marcasite-type FeP2 (space group Pnnm), (001) in-plane biaxial strain of +4.5% | HSE06 | theoretical smallest direct gap 1.862 eV
HfIr3Rh3As4 (space group Amm2), +2% biaxial strain in the (100) plane, other dimensions held | MACE-MPA-0 (machine-learned potential) | energy relative to the unstrained cell 15.51 meV/atom | mean in-plane stress, positive in tension 7.180 GPa
Sc2InN3 (space group P-3m1), [0001] axis strained uniaxially by -1% | r2SCAN | theoretical band gap 1.46 eV
willemite-II Si3N4 (space group I-43d), at 12 GPa | LDA | mean electronic relative permittivity 4.637 [observed: Si3N4 (phase not stated) at ambient pressure: electronic permittivity = 4]
Li2ScMnF7 (space group Imma) | PBE+U | volume 13.6 Å³ per atom
ordered Mg0.5Cd0.5Al2O4 (space group F-43m) | SevenNet-l3i5 (machine-learned potential) | shear modulus (Hill average) 74.97 GPa | Young's modulus (Hill average) 197.9 GPa | elastic constant C11 240.7 GPa | elastic constant C12 154.5 GPa | elastic constant C44 108.6 GPa | Poisson's ratio (Hill average) 0.320
ReCl6 (space group R-3), pressure: 6 GPa | r2SCAN | density of states within about 0.2 eV of the Fermi level 0.392 states/eV per atom | spin polarisation near the Fermi level 98.67 % | largest spin moment on one atom 0.941 μB
Bi-IV (space group Cmce), (001) in-plane biaxial strain of +0.5% | optB88-vdW | theoretical band gap 0.00 eV [observed: Bi (phase not stated): band gap = 0.8 eV (monolayer, planar honeycomb bonded to SiC(0001), topologically nontrivial gap)]
Hg2ZnS2Se (space group P3m1), [1-100] axis strained uniaxially by -1% | Stillinger-Weber (force field) | energy relative to the unstrained cell 0.527 meV/atom | uniaxial stress, positive in tension -0.681 GPa
MoCoIr (space group Imma) | SevenNet-l3i5 (machine-learned potential) | lowest optical phonon at the zone centre (negative if imaginary) -96.32 cm⁻¹
Mg2GeO4 (space group Fd-3m), +2% biaxial strain in (110), no Poisson relaxation | PBEsol (remark: without LO-TO splitting) | highest zone-center phonon frequency 708 cm⁻¹ [observed: unstrained Mg2GeO4 (Fd-3m): highest zone-centre phonon = 777 cm⁻¹ (powder, Raman)]
CaAl2HfO6 (space group R32) | PBE | hole mass (harmonic mean over directions) 0.925 m_e
W3TaS4Se4 (space group P3m1), +0.8% biaxial strain in the (0001) plane | PBE+D3(BJ) | volume 19.2 Å³ per atom
Mo7Ag (space group C2/m) | PBEsol | density of states within about 0.2 eV of the Fermi level 0.688 states/eV per atom
ordered AlP0.5Sb0.5 (space group Ima2) | LDA (remark: doubtful: it includes the strain energy of another functional's geometry) | energy relative to the P-4m2 order 7.359 meV/atom
ordered HfS0.5Se1.5 (space group P3m1), (0001) in-plane biaxial strain of -1.5% | LDA | volume 22.1 Å³ per atom
ordered Sn0.5Ge0.5S0.5Se1.5, 2D sheet | HSE06 (remark: doubtful) | electron affinity 5.44 eV
PbBaZr2O6 (space group P4/mmm), [100] axis strained uniaxially by +1% | PBEsol | volume 14.5 Å³ per atom
ordered Cs2Na0.5Li0.5SbCl6 (space group I4/mmm), [001] axis strained uniaxially by -1% | PET-OMat-S+D3(BJ) (machine-learned potential) | volume 30.3 Å³ per atom
Al2SbBi (space group R3m) | MACE-MPA-0 (machine-learned potential) | volume 31.4 Å³ per atom
ordered Cd0.5Mg0.5Cl2 (space group C2/m) | PBE+D3(BJ) | hole mass (harmonic mean over directions) 1.507 m_e | shear modulus (Hill average) 10.88 GPa | Young's modulus (Hill average) 27.81 GPa
Li3Au (space group Fm-3m) | revPBE (remark: without LO-TO splitting) | highest zone-center phonon frequency 390 cm⁻¹
ordered Ga0.25Al0.75N (space group P-43m) | HSE06@PBE | theoretical smallest direct gap 4.638 eV [observed: Ga0.25Al0.75N (alloy, P63mc): band gap = 5.2 eV (film, doped, 295 K, photoluminescence)]
ordered BiIn0.5Ga0.5O3 (space group P-6m2) | PBE | mean distance to the nearest neighbour 2.118 Å | lattice constant a 3.716 Å | lattice constant c 12.44 Å | mean distance from the Bi site to its 6 nearest neighbours 2.409 Å
CsNaCrF6 (space group Imma) | PBE+U | net magnetic moment 0.00 μB per atom
ScN (space group Fm-3m), same cell size and shape as TiN | PBEsol | Poisson's ratio (Hill average) 0.256 | longitudinal speed of sound in a polycrystal 11.91 km/s | transverse speed of sound in a polycrystal 6.819 km/s | elastic Debye temperature 1073 K [observed: unstrained ScN (Fm-3m): Debye temperature = 721 K]
W3Co3Ge2Si (space group P-62m) | r2SCAN (remark: doubtful: it includes the strain energy of another functional's geometry) | formation energy 0.01 eV per atom
RbK2Mn2F7 (space group I4/mmm), +1% biaxial strain in the (001) plane | PBE (remark: not the ground state) | lowest optical phonon at the zone centre (negative if imaginary) 56.90 cm⁻¹
Au3Cu5Sn8 (space group P-3m1) | PW91 (remark: doubtful: it includes the strain energy of another functional's geometry) | formation energy -0.08 eV per atom
ordered W0.5Mo0.5Se2 (space group P3m1) | vdW-DF-C09 | volume 19.8 Å³ per atom
MnP-type PdGe | PBEsol | density of states within about 0.2 eV of the Fermi level 0.254 states/eV per atom
ordered Na0.5Li0.5S (space group P-6m2) | HSE06@PBE | theoretical band gap 2.21 eV